rhombohedral Zn4MgS4Se (R3m, No. 160); SOGGA; electron effective mass: 0.17 electron masses
monoclinic BiSbSTe2 (Cm, No. 8), uniaxial strain ∥ [010]: +2%, transverse dimensions constant; PET-OMAD-S+D3(BJ) (machine-learned potential) (remark: without LO-TO splitting); highest zone-center phonon: 216 cm⁻¹
rhombohedral AlPtCaSr (R3m, No. 160); AM05; resistivity times mean free path, ρλ (in the basal plane): 13.90 10⁻¹⁶ Ω m²; resistivity times mean free path, ρλ (along c): 19.76 10⁻¹⁶ Ω m²
rhombohedral InSc2C (R-3m, No. 166); DFT (PBEsol); formation energy: -0.60 eV per atom
orthorhombic Al5PAsSb3 (Imm2, No. 44), 1 GPa; WC; computed band gap: 0.87 eV
CaMg (Pm-3m); AM05; density of states within about 0.2 eV of the Fermi level: 0.902 states/eV per atom; mean Fermi velocity: 5.564 10⁵ m/s; Drude plasma energy (mean over directions): 5.642 eV; resistivity times mean free path, ρλ (mean over directions): 10.77 10⁻¹⁶ Ω m²
Cu3Au-type Pt3Hf, (001) biaxial strain, ε = -2.25%; DFT (r2SCAN); volume: 15.7 Å³ per atom; vs expt.: unstrained Pt3Hf (P63/mmc): volume = 15.83 Å³/atom (diffraction)
monoclinic In3Se2 (C2/m, No. 12); N12; density of states within about 0.4 eV of the Fermi level: 0.254 states/eV per atom
rhombohedral SnPb6Se7 (R-3m, No. 166); DFT (PBEsol); computed band gap: 0.00 eV
tetragonal Cd2SSe (P-4m2, No. 115); optB86b-vdW; formation energy: -0.62 eV per atom
tetragonal dimercury diiodide (HgI) (I4/mmm, No. 139); rVV10 (remark: doubtful); lattice constant a: 4.558 Å; vs expt.: a = 4.93 Å (tetragonal)
tetragonal GaNi2Mo (P4/mmm, No. 123), at the lattice parameters of MoNi2Al; DFT (PBEsol); phonon-limited resistivity at 300 K: 17.8 μΩ cm
TaRuBi (F-43m); DFT (LDA); volume: 19.8 Å³ per atom
tetragonal Zr2Hf (I4/mmm, No. 139); optB86b-vdW; density of states within about 0.2 eV of the Fermi level: 1.466 states/eV per atom; mean Fermi velocity: 3.894 10⁵ m/s
orthorhombic AlZn2YSi (Imm2, No. 44); HSEsol; lowest optical phonon at the zone centre (negative if imaginary): 91.25 cm⁻¹
cubic SnK2H6 (Fm-3m, No. 225); DFT (r2SCAN); volume: 15.4 Å³ per atom